Simulation summary

PBEsol predicts that VRhGa (I4mm) has a density of states N(E) averaged over approximately EF ± 0.2 eV of 0.809 states/eV per atom, an average band velocity magnitude at EF of 2.687 10⁵ m/s, an arithmetic mean of the Voigt and Reuss shear moduli of 77.76 GPa, a modulus of elasticity (Hill average) of 207.0 GPa, an elastic stiffness coefficient c11 of 323.6 GPa and an elastic stiffness coefficient c12 of 109.4 GPa.

In experiments on CrS (C2/c), the ordered moment is 3.4 μB (for Cr, 77 K). r2SCAN predicts that CrS (P63/mmc) (remark: not the ground state) has a density of states N(E) averaged over approximately EF ± 0.2 eV of 0.428 states/eV per atom, a spin polarisation in the vicinity of the Fermi level of 75.50 % and a largest single-site spin moment (m_max) of 3.725 μ_B.

LDA gives TaSi4GeC4 (Cm) (remark: doubtful: it includes the strain energy of another functional's geometry) an E_form of 0.14 eV atom⁻¹.

BEEF-vdW predicts that Ta2PtPd (Amm2) (on the lattice of Zr2PtPd) has a density of states N(E) averaged over approximately EF ± 0.2 eV of 1.256 states/eV per atom and an average band velocity magnitude at EF of 2.238 10⁵ m/s.

HSE06 predicts that Ba3Sn2O7 (Cmmm) ((001) plane strained biaxially by +2%, remaining dimensions unchanged) has a calculated minimum direct energy gap of 3.409 eV.

PET-OMAD-S (machine-learned potential) predicts that TaHfMoP3 (R3) has a wavenumber of the lowest-lying optical phonon at the Brillouin zone centre (negative if imaginary) of 139.2 cm^-1.

PBEsol gives Ti2Cu3 (C2/m) (at the lattice parameters of Ti2Pd3) (remark: without LO-TO splitting) an ω_max(Γ) of 239 cm^-1.

PET-MAD-S 1.6+D3(BJ) (machine-learned potential) predicts that Li6YLuAs4 (C2/m) has a transverse sound velocity vt of the polycrystalline aggregate of 3.100 km/s and a Debye temperature from elastic constants of 398.6 K.

HSE06 gives MnFe2Pd3 (P4/mmm) (remark: not the ground state; doubtful: it relaxed to a cell whose proportions differ from the given one's by over 8%; without LO-TO splitting) an ω_max(Γ) of 238 cm^-1.

SevenNet-0 (machine-learned potential) predicts that Ti5HfCN5 (P3m1) has a K0 of 280 GPa.

When unstrained HgS (P3221) is measured, the volume is 23.55 Å³/atom (diffraction). PET-OMAD-S+D3(BJ) (machine-learned potential) predicts that alpha-HgS ((0001)-plane biaxial strain: +3%) has an atomic volume of 22.2 Å3/atom.

TM gives B4N2PAs (R3m) a density of states N(E) averaged over approximately EF ± 0.2 eV of 0.035 states/eV per atom.

PBEsol predicts that Hf2PdCu2 (I4/mmm) has an atomic volume of 15.9 Å3/atom.

r2SCAN predicts that wurtzite ZnTe (P63mc) (+1.5% uniaxial strain along [11-20]) has a strain energy Es of 1.271 meV/atom and a uniaxial stress σ (positive in tension) of 0.999 GPa.

HSE06 predicts that ordered In0.5Al0.5P0.5As0.5 (Pmm2) (uniaxial [001] strain of -1.5%) has a wavenumber of the lowest-lying optical phonon at the Brillouin zone centre (negative if imaginary) of 51.84 cm^-1.

PBEsol gives YSH (P63/mmc) (+2% biaxial strain in the (11-20) plane, other dimensions held) a strain energy Es of 8.380 meV/atom and a mean in-plane stress (negative in compression) of 4.392 GPa.